Computed values

HSEsol predicts that Si5CGe4 in I-4 has a calculated largest E_g near the Fermi energy of 1.114 eV and a calculated E_gap (HOMO-LUMO) of 1.114 eV. HSE06 gives a Sb_Mg center in Li2MgCl4 in Cmmm (1/4 substitution) a calculated largest E_g near the Fermi energy of 2.118 eV, a calculated E_gap (HOMO-LUMO) of 1.812 eV, a net μ_spin per cell of 1 μ_B and a largest atomic spin magnetic moment of 0.604 μ_B. rVV10 gives S substituting for Cl (site 2 of 3) in La2H2Cl3I in P3m1 (1 in 12) a calculated largest E_g near the Fermi energy of 2.959 eV and a calculated E_gap (HOMO-LUMO) of 0.000 eV. HISS gives Sn4Ge2S3Te3 in Pm a calculated largest E_g near the Fermi energy of 0.504 eV and a calculated E_gap (HOMO-LUMO) of 0.504 eV. HSE12s gives a Pd_Al center in w-aluminium nitride (1/36 substitution) a calculated largest E_g near the Fermi energy of 2.424 eV, a calculated E_gap (HOMO-LUMO) of 2.174 eV, a net μ_spin per cell of 3 μ_B and a largest atomic spin magnetic moment of 1.405 μ_B. As measured, undoped AlN (adamantine, P63mc) has a band gap of 6.2 eV (300 K). HSE06 gives Ag4Cd2Sn2Te7Se in Cm (long dopant–dopant distance) a calculated largest E_g near the Fermi energy of 0.578 eV, a calculated E_gap (HOMO-LUMO) of 0.578 eV and a binding energy E_b of the defect pair (negative for attraction) of -0.019 eV. r2SCAN+D4 gives a neutral As_Sb center (site 5 of 5) in Al6AsSb5 in Cm (48-atom supercell) a calculated largest E_g near the Fermi energy of 1.232 eV and a calculated E_gap (HOMO-LUMO) of 1.232 eV. PBEsol gives BaMgLa2O5 in Immm (remark: doubtful: it relaxed to a cell whose proportions differ from the given one's by over 8%) a calculated largest E_g near the Fermi energy of 2.603 eV and a calculated E_gap (HOMO-LUMO) of 2.603 eV. r2SCAN predicts that a Pd_V center (site 2 of 4) in SrV4O10 in P-1 (1/8 substitution) has a calculated largest E_g near the Fermi energy of 0.806 eV and a calculated E_gap (HOMO-LUMO) of 0.108 eV. HSE06 predicts that a neutral Hg_Sr center in SrHgO2 in R-3m (28-atom supercell) has a calculated largest E_g near the Fermi energy of 3.114 eV and a calculated E_gap (HOMO-LUMO) of 3.114 eV. vdW-DF gives a Sr_Ca center in scheelite-type calcium molybdenum oxide (x_Sr = 25%) a calculated largest E_g near the Fermi energy of 3.586 eV and a calculated E_gap (HOMO-LUMO) of 3.586 eV. In the lab, undoped CaMoO4 (I41/a) shows a band gap of 3.87 eV (powder, optical band gap). HSE06 gives a Si_Ga center (site 2 of 5) in Ga5AlAs4Sb2 in Pmm2 (1/10 substitution) a calculated largest E_g near the Fermi energy of 0.708 eV and a calculated E_gap (HOMO-LUMO) of 0.000 eV. HISS gives Mg3VO4 in Cmmm a calculated largest E_g near the Fermi energy of 4.589 eV, a calculated E_gap (HOMO-LUMO) of 4.589 eV and a largest atomic spin magnetic moment of 2.404 μ_B. HSE12 gives a neutral In vacancy (next to 4 P) in In2Al3P2Sb3 in Cm (30-atom cell) (remark: doubtful: the moment doesn't fit the electron count, so bands are partly filled on this k-mesh) a calculated largest E_g near the Fermi energy of 0.279 eV, a calculated E_gap (HOMO-LUMO) of 0.000 eV, a net μ_spin per cell of 2.492 μ_B and a largest atomic spin magnetic moment of 0.351 μ_B. HSE06 predicts that Pt substituting for Bi (site 2 of 2) in GeBi4Te7 in P-3m1 (1 in 12) has a calculated largest E_g near the Fermi energy of 0.418 eV, a calculated E_gap (HOMO-LUMO) of 0.000 eV, a net μ_spin per cell of 1 μ_B and a largest atomic spin magnetic moment of 0.302 μ_B. In the lab, undoped GeBi4Te7 (P-3m1) shows a band gap of 0.21 eV (electrical resistivity). HSE06 gives a Se_Te center (next to 3 Cd and 1 Zn) in ordered Cd0.8Zn0.2Te in I-4 (1/15 substitution) a calculated largest E_g near the Fermi energy of 1.572 eV and a calculated E_gap (HOMO-LUMO) of 1.572 eV. When Cd0.8Zn0.2Te (alloy, F-43m) is measured, the optical gap is 1.57 eV (300 K, transmission cut-on energy, optical transmission). r2SCAN+rVV10+SOC gives a neutral S_Pd center in PdSnS in Pca21 (24-atom supercell) a calculated largest E_g near the Fermi energy of 0.234 eV and a calculated E_gap (HOMO-LUMO) of 0.234 eV. r2SCAN gives an Y_Cd center in cadmium indium oxide (CdIn2O4) in I41/amd (1/4 substitution) a calculated largest E_g near the Fermi energy of 1.633 eV and a calculated E_gap (HOMO-LUMO) of 0.000 eV. evGW@r2SCAN gives ordered InP0.625As0.375 in Cm a calculated largest E_g near the Fermi energy of 0.767 eV and a calculated E_gap (HOMO-LUMO) of 0.767 eV. HSE06 gives a neutral Cd vacancy (site 1 of 3) in Cd5S3Se2 in C2 (30-atom cell) a calculated largest E_g near the Fermi energy of 1.873 eV and a calculated E_gap (HOMO-LUMO) of 1.873 eV. M06 gives K2Li2PbO4 in C2/m a calculated largest E_g near the Fermi energy of 3.945 eV and a calculated E_gap (HOMO-LUMO) of 3.945 eV. r2SCAN predicts that a neutral I_Te center in K2TeBr4I2 in I4/m (36-atom supercell) has a calculated largest E_g near the Fermi energy of 0.503 eV and a calculated E_gap (HOMO-LUMO) of 0.503 eV. vdW-DF3-opt1 gives a Nb_V center in RbVN2 in Fd-3m (x_Nb = 25%) a calculated largest E_g near the Fermi energy of 0.789 eV and a calculated E_gap (HOMO-LUMO) of 0.789 eV. HSE06 predicts that AgCd2GaS2Se2 in Pm has a calculated largest E_g near the Fermi energy of 0.229 eV and a calculated E_gap (HOMO-LUMO) of 0.229 eV.